Calculated properties

## tantalum diselenide, two-dimensional structure, in-plane ε_xx = ε_yy = +2.4%
GGA-PBE results
mean nearest-neighbour (NN) spacing: 2.635 Å
out-of-plane distance between the outermost atoms: 3.304 Å
shortest Se–neighbor distance in the first coordination shell: 2.635 Å
maximum distance from Se to its first-shell neighbors: 2.635 Å

## GeN4Si2 (Imma), +0.8% equibiaxial strain in (001)
SevenNet-0 (machine-learned potential) results
elastic strain energy: 1.465 meV atom⁻¹
average of the two in-plane principal stresses (tension taken as positive): 3.204 GPa

## MoSSe, two-dimensional structure, -0.8% in-plane uniaxial strain perpendicular to the shortest lattice vector
GFN1-xTB (tight binding) results
computed band gap E_g: 1.3 eV

## AlInN2 (Pna2_1), under uniaxial strain of +2% in the [010] direction, other dimensions fixed
r²SCAN results
electron band mass: 0.21 m_0

## arsenic triselenide, two-dimensional structure, -1.2% in-plane uniaxial strain perpendicular to the shortest lattice vector
MACE-MPA-0+D3(BJ) (machine-learned potential) results
elastic strain energy: 0.271 meV atom⁻¹
σ_2D (uniaxial, tensile positive): -0.200 N/m

## Cu4NF (P-43m)
PBE0 results
computed smallest valence-to-conduction band gap at the same k-point: 1.913 eV

## Hf2S6Zr (P-3m1)
PBE+D3(BJ) results
lattice parameter a: 3.611 Å
lattice parameter c: 17.23 Å
density: 5.470 g/cm³
mean nearest-neighbour (NN) spacing: 2.543 Å
shortest Hf–neighbor distance in the first coordination shell: 2.538 Å
maximum distance from Hf to its first-shell neighbors: 2.538 Å

## Cd3ZnTe2Se2 (Pm)
PET-OMAD-S (machine-learned potential) results
atomic volume: 30 Å³/atom

## diamond-cubic Ge (Fd-3m)
GFN1-xTB (tight binding) results
remark: without LO-TO splitting
ω_max(Γ): 228 cm⁻¹
experiment: highest zone-centre phonon 300.5 cm⁻¹ (diamond cubic, 300 K, micro-Raman spectroscopy)

## Si4TiV (Amm2)
MACE-MPA-0 (machine-learned potential) results
E_f: -0.4 eV/atom

## C2NbTl (P6_3mc)
MACE-MPA-0+D3(BJ) (machine-learned potential) results
G_VRH: 22.50 GPa
isotropic Young's modulus in the Voigt–Reuss–Hill (VRH) scheme: 61.26 GPa
elastic modulus C11: 122.4 GPa
elastic modulus C12: 47.60 GPa
elastic modulus C13: 46.23 GPa
elastic modulus C33: 136.9 GPa

## Ti8N5 (P-4m2), +1.5% biaxial strain in the (100) plane
PET-MAD-S 1.6 (machine-learned potential) results
elastic strain energy: 6.699 meV atom⁻¹
average of the two in-plane principal stresses (tension taken as positive): 6.026 GPa